monoclinic YScSi2O7 in No. 5, +1.6% biaxial strain in the (100) plane | PET-OMAD-S (machine-learned potential) | volume per atom 12.3 Å³ per atom
SnGeSi4 in P-1, -1% uniaxial strain along [010] | MACE-MPA-0 (machine-learned potential) | volume per atom 22.9 Å³ per atom
orthorhombic La3NbO7 in No. 63, +1% biaxial strain in the (001) plane | PET-OMat-S+D3(BJ) (machine-learned potential) | volume per atom 15.1 Å³ per atom; vs experiment: unstrained La3NbO7 (Cmcm): volume 15.01 Å³/atom (diffraction)
monoclinic AuGaCl4 in No. 12 | PET-OMat-S+D3(BJ) (machine-learned potential) | volume per atom 23.6 Å³ per atom
orthorhombic NbWO4 in No. 65, -2.4% biaxial strain in the (001) plane | PBE | volume per atom 11.4 Å³ per atom
rhombohedral ReSSe in No. 160 | PBE+D3(BJ) | volume per atom 17.8 Å³ per atom
HfTaC2 in Cm | r2SCAN | volume per atom 11.7 Å³ per atom
Mo6PtAl in P-4m2, -1.5% uniaxial strain along [100] | PBEsol | volume per atom 15.0 Å³ per atom
tetragonal Hf2Zr3N5 in No. 139 | PBEsol | volume per atom 11.6 Å³ per atom
orthorhombic Al3P2As in No. 44 | PET-OMat-S+D3(BJ) (machine-learned potential) | volume per atom 21.0 Å³ per atom
orthorhombic Fe4Co3Ni in No. 65, -1.5% biaxial strain in the (001) plane | MEAM (force field) | volume per atom 11.4 Å³ per atom
BaY2Zr in P-6m2, -0.5% uniaxial strain along [1-100] | PET-MAD-S 1.6 (machine-learned potential) | volume per atom 34.0 Å³ per atom
trigonal ZrCr2MoN4 in No. 156 | r2SCAN (remark: not the ground state) | volume per atom 10.2 Å³ per atom
CsCl-type ScRu, at 8 GPa | TPSS | volume per atom 15.5 Å³ per atom; vs experiment: ScRu (Pm-3m) at ambient pressure: volume 16.43 Å³/atom (diffraction)
hexagonal Ni2NBr in No. 187, at 10 GPa | SevenNet-l3i5 (machine-learned potential) | volume per atom 12.4 Å³ per atom
rhombohedral silver nitrate in No. 167 | SevenNet-l3i5 (machine-learned potential) | volume per atom 9.7 Å³ per atom; vs experiment: AgNO3 (Pbca): volume 12.97 Å³/atom (diffraction)
monoclinic TiMoSi4 in No. 13 | MACE-MPA-0 (machine-learned potential) | volume per atom 13.8 Å³ per atom
hexagonal WO3 in P6/mmm | PET-MAD-S 1.6 (machine-learned potential) | volume per atom 14.9 Å³ per atom; vs experiment: volume 14.99 Å³/atom (diffraction)
rhombohedral NaBiH6 in No. 148, +0.75% biaxial strain in the (0001) plane | PBE (remark: doubtful) | volume per atom 14.0 Å³ per atom
tetragonal Hf2Si2PI in No. 99 | SevenNet-0 (machine-learned potential) (remark: doubtful: it relaxed to a cell whose proportions differ from the given one's by over 8%) | volume per atom 20.6 Å³ per atom
monoclinic tantalum diarsenide in No. 12 | PET-OMAD-S+D3(BJ) (machine-learned potential) | volume per atom 17.1 Å³ per atom
monoclinic K2VOF5 in No. 15 | PBE+U | volume per atom 17.5 Å³ per atom
monoclinic Si2CGe in No. 8, -2.4% uniaxial strain along [100] | PBEsol | volume per atom 14.8 Å³ per atom
rhombohedral InBNP in No. 160 | PBE | volume per atom 14.2 Å³ per atom
α-PbO2-type SnO2 in Pbcn, at 7.5 GPa | SevenNet-l3i5 (machine-learned potential) | volume per atom 11.9 Å³ per atom; vs experiment: SnO2 (P42/mnm) at ambient pressure: volume 11.92 Å³/atom (diffraction)
trigonal Hg2SSe in No. 156 | r2SCAN | volume per atom 27.9 Å³ per atom
AuCu3-type YIn3 in No. 221 | PBE | volume per atom 25.2 Å³ per atom; vs experiment: volume 24.33 Å³/atom (diffraction)
cubic cobalt(II,III) oxide, at 1.5 GPa | PET-OMat-S+D3(BJ) (machine-learned potential) | volume per atom 9.4 Å³ per atom; vs experiment: Co3O4 (Fd-3m) at ambient pressure: volume 9.43 Å³/atom (301 K, diffraction)
KLaTe2 in R-3m, -3% uniaxial strain along [1-100] | PBEsol | volume per atom 37.1 Å³ per atom; vs experiment: unstrained KLaTe2 (R-3m): volume 38.36 Å³/atom (diffraction)
tetragonal Pb3Ti2SnO9 in No. 123, at 3 GPa | MACE-MPA-0 (machine-learned potential) | volume per atom 12.8 Å³ per atom
tetragonal Sn2ZrTiO6 in No. 99 | rSCAN | volume per atom 13.6 Å³ per atom
monoclinic PbSi11 in No. 8 | PBE | volume per atom 21.8 Å³ per atom